crystal, symmetry, system, method, remark, result, experiment
HgRbSe, No. 63, -, DFT-PBEsol, -, density of states within about 0.2 eV of the Fermi level 1.134 states/eV per atom, -
L12 PtFe3, -, P = 3 GPa, AM05, -, density of states within about 0.2 eV of the Fermi level 1.138 states/eV per atom; mean Fermi velocity 2.997 10⁵ m/s; spin polarisation near the Fermi level -34.76 %; largest spin moment on one atom 2.567 μB, PtFe3 (Pm-3m) at ambient pressure: ordered moment = 2.7 μB (for Fe)
CuTi, No. 129, -1.5% biaxial strain parallel to (001), DFT-r2SCAN, -, density of states within about 0.2 eV of the Fermi level 0.548 states/eV per atom; mean Fermi velocity 4.192 10⁵ m/s, -
GaAs, No. 194, -, DFT-PBEsol, -, density of states within about 0.2 eV of the Fermi level 0.413 states/eV per atom; mean Fermi velocity 9.008 10⁵ m/s, -
WBaSb2, No. 139, cell parameters taken from BaCrSb2, DFT-PBE, doubtful, density of states within about 0.2 eV of the Fermi level 0.435 states/eV per atom, -
CoW7, No. 12, -, DFT-PBEsol, not the ground state, density of states within about 0.2 eV of the Fermi level 0.705 states/eV per atom; spin polarisation near the Fermi level -15.91 %; largest spin moment on one atom 1.426 μB, -
Sn2Cu5Pd, No. 6, uniaxial strain ∥ [100]: -0.5%, AM05, -, density of states within about 0.2 eV of the Fermi level 0.311 states/eV per atom, -
AuPd3, No. 139, -, DFT-r2SCAN, -, density of states within about 0.2 eV of the Fermi level 1.276 states/eV per atom, -
YHfC4, Pmmm, +1% biaxial strain in the (001) plane, revPBE, -, density of states within about 0.2 eV of the Fermi level 0.203 states/eV per atom, -
TiVC2, R-3m, "-3% biaxial strain in the (11-20) plane, other dimensions held", DFT-PBE, -, "density of states within about 0.2 eV of the Fermi level 0.383 states/eV per atom; mean Fermi velocity 4.292 10⁵ m/s; mean in-plane stress, positive in tension -23.82 GPa", -
Ti2SeS, No. 187, -, PBEsol+SOC, -, density of states within about 0.2 eV of the Fermi level 0.545 states/eV per atom; mean Fermi velocity 2.469 10⁵ m/s, -
ZrWS2Te2, No. 187, -, r2SCAN+rVV10, -, density of states within about 0.2 eV of the Fermi level 0.559 states/eV per atom; shear modulus (Hill average) 8.75 GPa; Young's modulus (Hill average) 24.52 GPa; elastic constant C11 81.88 GPa; elastic constant C12 77.94 GPa; elastic constant C13 13.60 GPa, -
Sn2NbO6, No. 164, -, DFT-r2SCAN, -, density of states within about 0.2 eV of the Fermi level 0.335 states/eV per atom, -
Al2NAs, Pmn21, -, DFT (LDA), -, density of states within about 0.2 eV of the Fermi level 0.085 states/eV per atom, -
Ti2LuScO6, No. 164, -, vdW-DF-C09, -, density of states within about 0.2 eV of the Fermi level 0.454 states/eV per atom; spin polarisation near the Fermi level 52.06 %; largest spin moment on one atom 0.461 μB, -
Sc6CdB2Sb, P4/mmm, +3.6% uniaxial strain along [001], DFT-PBE, -, density of states within about 0.2 eV of the Fermi level 0.649 states/eV per atom, -
AgPtW6, No. 200, -, revPBE, -, density of states within about 0.2 eV of the Fermi level 0.842 states/eV per atom, -
Fe2PtNi, P2/m, -, DFT-PBEsol, -, density of states within about 0.2 eV of the Fermi level 0.889 states/eV per atom; mean Fermi velocity 3.102 10⁵ m/s; spin polarisation near the Fermi level -56.21 %; largest spin moment on one atom 2.849 μB, -
Ni2CoSi6, No. 164, -1.5% biaxial strain parallel to (0001), TPSS, -, density of states within about 0.2 eV of the Fermi level 0.181 states/eV per atom, -
SnPb, No. 166, -, PW91, -, density of states within about 0.2 eV of the Fermi level 0.540 states/eV per atom; mean Fermi velocity 12.62 10⁵ m/s, -
CrCuTe2, No. 164, -, vdW-DF-cx, -, density of states within about 0.2 eV of the Fermi level 0.309 states/eV per atom; mean Fermi velocity 4.166 10⁵ m/s; spin polarisation near the Fermi level 63.64 %; largest spin moment on one atom 3.081 μB, -
GaBAsSb, No. 160, -, revPBE, -, density of states within about 0.2 eV of the Fermi level 0.363 states/eV per atom; mean Fermi velocity 8.731 10⁵ m/s, -
GaCu3N, No. 221, P = 2.5 GPa, DFT-PBEsol, -, density of states within about 0.2 eV of the Fermi level 0.369 states/eV per atom, -
Pb2Os2Ho, No. 139, -, DFT-PBEsol, -, density of states within about 0.2 eV of the Fermi level 1.970 states/eV per atom; spin polarisation near the Fermi level -54.72 %; largest spin moment on one atom 3.514 μB, -